Calculated properties

orthorhombic BaGe (P2₁2₁2₁, #19); HSE06; theoretical VBM–CBM gap 0.4 eV
B3 BeTe, hydrogen in an interstitial position; r2SCAN, against HSE06's band edges; donor transition level below the conduction band minimum 1.82 eV; acceptor level position above Ev 0.87 eV; deepest defect energy level (above the VBM or below the CBM, whichever is closer) 0.87 eV; formation energy of interstitial H⁺ with the Fermi level at the valence band maximum 1.55 eV
orthorhombic Ge₂Ir (Cmce, #64), (210) surface plane; r²SCAN; work function φ 4.8 eV
orthorhombic Be₄Se₃Te (Pmn2₁, #31); DD-r2SCANH with spin-orbit coupling; theoretical VBM–CBM gap 4.0 eV
orthorhombic ClPZn₂ (Pna2₁, #33); HSE06; ΔEf -0.7 eV atom⁻¹
hexagonal Al₁₁InO₁₇ (P6₃/mmc, #194), (0001) surface plane; r²SCAN; E_surf 1.1 J m⁻²
trigonal BCo₁₂Ir₁₇Mn₃ (P3m1, #156); r²SCAN; shear elastic modulus 130 GPa; E-modulus 334 GPa
LiB6C (Amm2); r²SCAN; volume per atom 8 Å3/atom
rhombohedral AlMn₄N₅ (R3̄m, #166); r²SCAN; total magnetic moment per atom 0.0 μ_B/atom
CuAu-I ordered InGaAs2 (P-4m2), (100) surface; r²SCAN; E_surf 0.6 J m⁻²
Ba2PdH4 (I4/mmm); r2SCAN+rVV10; total magnetic moment per atom 0.0 μ_B/atom
Sc2Ni21B6 (Fm-3m), (111) surface; RPBE; H adsorption energy (RPBE) -0.56 eV; DFT-RPBE OH adsorption energy -0.87 eV; difference in adsorption energy (H minus OH) calculated with the RPBE functional 0.31 eV
orthorhombic AgCsS₃Zr (Cmcm, #63), (131) surface plane; r2SCAN+rVV10; E_surf 0.5 J m⁻²
monoclinic Se₂Te (C2, #5), hydrogen in an interstitial position; r2SCAN+rVV10, against HSE06's band edges; donor transition level below the conduction band minimum 0.57 eV; acceptor level position above Ev 0.75 eV; deepest defect energy level (above the VBM or below the CBM, whichever is closer) 0.57 eV; formation energy of interstitial H⁺ with the Fermi level at the valence band maximum 0.97 eV
Ni6RuPt5 (Pmmm); r²SCAN; total magnetic moment per atom 0.7 μ_B/atom
monoclinic Bi₂S (P2/m, #10); r2SCAN+rVV10; bulk modulus B 34 GPa
orthorhombic antiperovskite Ba₃GeO; HSE06; theoretical minimum vertical gap between the valence and conduction bands 0.64 eV [experiment: optical gap 0.58 eV (at an unstated temperature, by diffuse reflectance, on a polycrystal)]
Li2Ba2Mg2Al2GeSiN8 (C2); r²SCAN; mass density 4.42 g/cm^3; energy above the lowest-energy combination of other phases 22 meV atom⁻¹; cohesive energy of the solid 4.67 eV atom⁻¹
orthorhombic PdTe₁₅Zn₁₅ (Pmn2₁, #31); r²SCAN; mass density 5.74 g/cm^3; energy above the lowest-energy combination of other phases 69 meV atom⁻¹; cohesive energy of the solid 2.44 eV atom⁻¹
monoclinic LiO₄Rh₂ (P2/m, #10), (001) surface plane; r²SCAN; energy of oxygen adsorption with the regularized-restored SCAN (r²SCAN) functional 3.62 eV
rhombohedral AlBiF₆ (R3̄, #148); r²SCAN; ΔEf -3.2 eV atom⁻¹
monoclinic CsSbSe₂ (C2/c, #15); r²SCAN; mass density 4.22 g/cm^3; energy above the lowest-energy combination of other phases 20 meV atom⁻¹; cohesive energy of the solid 2.90 eV atom⁻¹ [experiment: CsSbSe2 (P21/c): density 4.92 g/cm³ (direct density measurement)]
HfSe2I2 (C2/m); HSE06; theoretical VBM–CBM gap 2.1 eV
orthorhombic Hf₃N₂O₃ (Cmcm, #63); r2SCANh; volume per atom 14 Å3/atom